{"compound": "Hf2PdCu", "space_group": "P4/mmm", "method": "optB88-vdW", "computed electronic band gap [eV]": 0.00}
{"compound": "ordered Mg0.4Zn0.6S0.8Te0.2", "space_group": "R3m", "system": "+1.5% isotropic strain within the (0001) plane", "method": "DFT (PBEsol)", "remark": "without LO-TO splitting", "top zone-centre optical mode [cm-1]": 389}
{"compound": "CdGa4P4Se", "space_group": "R3m", "system": "-1% strain applied along the [0001] axis", "method": "DD-r2SCANH", "computed direct band gap [eV]": 2.272}
{"compound": "yuanjiangite (AuSn)", "system": "+1% strain applied along the [11-20] axis", "method": "DFT-LDA", "D(E) averaged from about 0.2 eV below to about 0.2 eV above EF [states/eV per atom]": 0.330, "mean Fermi speed [10⁵ m/s]": 11.35}
{"compound": "MoNiGa", "space_group": "I4mm", "system": "on the lattice of TaNiGa", "method": "DFT-LDA", "D(E) averaged from about 0.2 eV below to about 0.2 eV above EF [states/eV per atom]": 0.648, "mean Fermi speed [10⁵ m/s]": 3.656}
{"compound": "CoI3", "space_group": "R-3", "system": "under an applied pressure of 6 GPa", "method": "rVV10", "volume [A^3/atom]": 26.8}
{"compound": "Ca3Fe2PbO9", "space_group": "P-3m1", "method": "mBEEF", "D(E) averaged from about 0.4 eV below to about 0.4 eV above EF [states/eV per atom]": 0.127, "degree of spin polarisation around EF [%]": -14.65, "largest single-site spin moment (m_max) [μ_B]": 2.525}
{"compound": "InScMo2O8", "space_group": "P-3m1", "system": "lattice parameters set to InAlMo2O8 values", "method": "DSH", "computed direct band gap [eV]": 4.234}
{"compound": "Sc4Zr2Pd5Pt", "space_group": "C2/m", "method": "WC", "remark": "doubtful: it includes the strain energy of another functional's geometry", "enthalpy of formation [eV per atom]": -0.87}
{"compound": "TiNbMoCu", "space_group": "F-43m", "method": "DFT (PBEsol)", "bulk modulus B [GPa]": 185}
{"compound": "SrMnCoAs2", "space_group": "F222", "method": "PBEsol+DMFT", "computed electronic band gap [eV]": 0.00}
{"compound": "BeCdHgTe3", "space_group": "Cm", "method": "PET-OMAD-S+D3(BJ) (machine-learned potential)", "volume [A^3/atom]": 28.6}
{"compound": "RuPdGaAl", "space_group": "F-43m", "method": "r2SCAN meta-GGA", "lattice parameter a [Å]": 6.027, "calculated density [g/cm3]": 9.229, "mean nearest-neighbor separation [Å]": 2.610}
{"compound": "FeNi5", "space_group": "P-6m2", "method": "OFR2", "volume [A^3/atom]": 10.6}
{"compound": "ordered Hf0.5Zr0.5Si2C3", "space_group": "Cm", "method": "DFT (PBEsol)", "enthalpy of formation [eV per atom]": -0.07}
{"compound": "Ag2In2Te3Se", "space_group": "C2", "method": "SevenNet-0 (machine-learned potential)", "bulk modulus B [GPa]": 35}
{"compound": "ordered Mg0.5Cd0.25Zn0.25O", "space_group": "R3m", "method": "r2SCAN meta-GGA", "εs": 15.2}
{"compound": "BaZnGa2Al", "space_group": "I-4m2", "method": "MS2", "D(E) averaged from about 0.2 eV below to about 0.2 eV above EF [states/eV per atom]": 0.323}
{"compound": "Ti2Ag3", "space_group": "C2/m", "method": "AM05+SOC", "D(E) averaged from about 0.2 eV below to about 0.2 eV above EF [states/eV per atom]": 1.111, "largest single-site spin moment (m_max) [μ_B]": 0.879, "largest absolute orbital contribution to an atom's magnetic moment [μ_B]": 0.007}
{"compound": "Nb8Hf", "space_group": "I4/mmm", "method": "GFN1-xTB (tight binding)", "second-order elastic constant C44 [GPa]": 41.97, "Poisson's ratio (Hill)": 0.327, "longitudinal sound velocity vl (polycrystalline) [km s⁻¹]": 4.011, "shear sound speed (polycrystalline) [km s⁻¹]": 2.035, "Debye temperature (elastic) [K]": 250.5}
{"compound": "Ge3Si11", "space_group": "R3m", "system": "+1.6% strain applied along the [1-100] axis", "method": "r2SCAN meta-GGA", "volume [A^3/atom]": 20.8}
{"compound": "CuInS2 (copper indium sulfide)", "space_group": "C2/m", "method": "HSE06 hybrid DFT", "largest normal-mode wavenumber at the simulation cell's Brillouin-zone center [cm-1]": 409.0}
{"compound": "RaSnF6", "space_group": "R-3", "method": "SOGGA11-X", "computed direct band gap [eV]": 10.02}
{"compound": "Sc4PdNi2Cu", "space_group": "R-3m", "system": "+0.5% isotropic strain within the (10-10) plane", "method": "DFT (PBEsol)", "remark": "without LO-TO splitting", "top zone-centre optical mode [cm-1]": 257}
{"compound": "h-boron nitride", "space_group": "P6_3/mmc", "system": "shear strain of +3% between the [1-100] and [0001] directions", "method": "GFN1-xTB (tight binding)", "remark": "doubtful: the differences between the cells may be largely numerical noise or rounding; without LO-TO splitting", "top zone-centre optical mode [cm-1]": 1254, "experiment": "unstrained BN (hexagonal, AA' stacking, P63/mmc): highest zone-centre phonon 1367 cm⁻¹ (infrared spectroscopy)"}
{"compound": "BeZn3S4", "space_group": "P-4m2", "method": "r2SCAN meta-GGA", "hole conductivity effective mass (directional harmonic mean) [m0]": 0.448}
{"compound": "CdHg3Te4", "space_group": "I-42m", "method": "r2SCAN meta-GGA", "volume [A^3/atom]": 35.4}
{"compound": "AlAg2", "space_group": "I4/mmm", "method": "DFT-LDA", "computed electronic band gap [eV]": 0.00}
{"compound": "Rb2MnGeS4", "space_group": "I-42m", "system": "lattice parameters set to Rb2MnSnS4 values", "method": "PBEsol+DMFT", "computed electronic band gap [eV]": 2.92}
{"compound": "ordered Ga0.8Al0.2P0.6As0.4", "space_group": "Imm2", "method": "r2SCAN meta-GGA", "enthalpy of formation [eV per atom]": -0.54}
{"compound": "Ni3Sn-type Sc3In", "method": "HSE06 hybrid DFT", "remark": "without LO-TO splitting", "top zone-centre optical mode [cm-1]": 248}
{"compound": "Sr2Ir3Ag", "space_group": "R-3m", "method": "SG4", "enthalpy of formation [eV per atom]": -0.09}